Simulation summary

Task: estimate the r²SCAN result for Sn substituting for Al (next to 3 Al, 3 Cu, 3 Ni and 1 Pt) in PtNiCuAl3 (R3m) (1 in 12).
Answer: lattice parameter a 4.058 Å, cell length c 20.28 Å, average distance from the dopant site to its 10 nearest neighbors 2.760 Å and relative change in mean atomic volume 1.838 %

Q: What does rev-vdW-DF2 give for 2H-MoTe2 (P63/mmc)?
A: The formation energy is -0.26 eV per atom.
As measured, MoTe2 (P21/m) has a formation enthalpy of -84 kJ/mol (powder, 298.15 K, quoted from O'Hare and Hope).

Q: What does GGA-PBE give for ZrAs2S6 (#84)?
A: The mean atomic volume is 29.2 Å³/atom.

Task: estimate the GGA-PBEsol result for rutile magnesium fluoride (110) (#136) (slab thickness = 9.8 Å).
Answer: surface formation energy 0.68 J/m2